Calculations on α-Ta2C (P-3m1) with PBEsol yield a formation energy per atom of -0.66 eV atom⁻¹. Experiment gives it a formation enthalpy of -48.5 kcal/mol (298 K).

With TPSS, we obtain for fcc Co a N(E) within ~0.4 eV of E_F of 1.064 states/eV per atom, a spin polarization ratio near the Fermi energy of -71.49 % and a maximum spin magnetic moment on a single atom of 1.686 μB. Experimentally, Co (cubic close-packed (fcc), nanocrystalline, Fm-3m) has an ordered moment of 1.8 μB (film, 21.6 nm, for Co, 300 K, SQUID magnetometry).

With r²SCAN, we obtain for a neutral Br interstitial in SrHBr (P4/nmm) (24-atom cell) (remark: doubtful: a label or description may not fit the structure that was computed) a maximum host-atom displacement Δr_max of 3.016 Å.

Calculations on P-site Ge in Br1 P1 Ti1 (No. 156) (1-in-9 replacement) with r2SCAN+D3(BJ) yield a net magnetic moment of the simulation cell (spin only) of 1 μB and a maximum spin magnetic moment on a single atom of 0.166 μB.

With PBE, we obtain for C (No. 227) a cell volume per atom of 5.7 Å3/atom. Experimentally, C (Fd-3m) has a volume of 5.67 Å³/atom (diffraction).

With r²SCAN, we obtain for Si4 Ta2 Ti1 W1 (No. 25) a N(E) within ~0.4 eV of E_F of 0.446 states/eV per atom.

With LDA, we obtain for a free-standing 2D crystal of I1 N1 Ti1 an E_vac − E_VBM of 5.57 eV.

With PET-OMat-S (machine-learned potential), we obtain for the Ga1 In1 Te2(11-20) surface (No. 166) (4.2 Å thick film) a surface energy of 0.05 J m-2.

Calculations on the Fe1 Ni4 Pd2(100) surface (No. 12) (12.7 Å thick film) with r²SCAN yield a N(E) within ~0.2 eV of E_F of 0.963 states/eV per atom, a spin polarization ratio near the Fermi energy of -69.78 % and a maximum spin magnetic moment on a single atom of 3.216 μB.

Calculations on the Co1 Hg1 O4 Pd2(100) surface (No. 12) (17.7 Å thick film) with PBE (remark: doubtful: it includes the strain energy of another functional's geometry) yield a surface energy of 1.62 J m-2.

Calculations on a neutral vacancy on the C sublattice (next to 6 Ti) in C2 Hf1 N2 Ti3 (No. 25) (32 atoms per supercell) with LDA yield a N(E) within ~0.4 eV of E_F of 0.310 states/eV per atom.

With PBEsol, we obtain for a neutral Hf-on-Zr antisite in HfZrCN (R-3m) (32-atom cell) an average outward breathing displacement of the defect's nearest neighbours of -0.021 Å and a maximum host-atom displacement Δr_max of 0.028 Å.

Calculations on the bcc Fe(001) surface (18.5 Å thick film) with PBEsol yield a work function Φ of 3.99 eV. Measurements on the (001) surface of Fe (Im-3m) find a work function of 4.68 eV (bcc, single crystal, (001) face).

Calculations on the Co3 Pd1(100) surface (No. 44) (5.1 Å thick film) with PBE (remark: doubtful: it includes the strain energy of another functional's geometry) yield a surface energy of 2.39 J m-2.

Calculations on the Ge1 Pt2 Si1(010) surface (No. 26) (6.1 Å thick film) with rev-vdW-DF2 (remark: doubtful: it includes the strain energy of another functional's geometry) yield a surface energy of 1.88 J m-2.

With MACE-MPA-0 (machine-learned potential), we obtain for GaAlInP2As (Cm) a K_0 of 73 GPa.

Calculations on As3 Ga4 Sb1 (No. 25) with PBEsol yield a formation energy per atom of -0.24 eV atom⁻¹.

Calculations on Ta-site Nb in As2 Ta1 (No. 12) (with 25% niobium) with PBEsol yield a calculated highest occupied to lowest unoccupied eigenvalue gap of 0.000 eV.

Calculations on the Ga1 Sb1(110) surface (4.4 Å thick film) with LDA yield an E_vac − E_VBM of 5.07 eV. In the lab, it shows an ionisation energy of 4.79 eV (single crystal, (110) face, 1x1 surface).

With HSE06, we obtain for Al2 As1 B1 Ga3 Sb5 (No. 8) (remark: doubtful: it includes the strain energy of another functional's geometry) a mixing energy relative to Ga3Al3AsSb5 and Ga3B3AsSb5 in the P1 structure of 17.00 meV per atom.

Calculations on a neutral vacancy on the O sublattice in montroydite (HgO) (No. 62) (32 atoms per supercell) with PBE+D3(BJ) yield an average outward breathing displacement of the defect's nearest neighbours of -0.266 Å and a maximum host-atom displacement Δr_max of 0.397 Å.

Calculations on B2 C1 Lu1 Ni2 (No. 69) with SCAN yield a N(E) within ~0.4 eV of E_F of 0.374 states/eV per atom.

With r²SCAN, we obtain for As6 In8 P1 Sb1 (No. 8) an average distance from P to its 4 nearest neighbors of 2.594 Å and an average distance from Sb to its 4 nearest neighbors of 2.776 Å.

Calculations on GeSi3C4 (P-43m) with PBEsol yield a cell volume per atom of 10.8 Å3/atom.